hcp palladium, -2% (10$\bar{1}$0) biaxial strain | PET-OMAD-S (machine-learned potential) (remark: without LO-TO splitting) | highest optical phonon frequency at Γ: 238 cm-1
PbZrO2Se in P4/mmm, at 6 GPa | GGA-PBEsol | a: 4.091 angstrom | unit-cell parameter c: 5.274 angstrom | volumetric mass density: 7.704 g/cm^3 | avg. NN distance r$_{NN}$: 2.333 angstrom | minimum distance from Pb to its nearest neighbors: 2.892 angstrom | longest Pb bond length in the first coordination shell: 2.892 angstrom
cesium silicofluoride (Cs$_{2}$SiF$_{6}$) in Fm$\bar{3}$m | PET-MAD-S 1.6+D3(BJ) (machine-learned potential) | volume per atom: 19.1 Å^3/atom [expt.: volume = 19.52 Å³/atom (diffraction)]
1T-VSe2 in P-3m1 | GGA-PBE | net spin moment: 0.26 μB per atom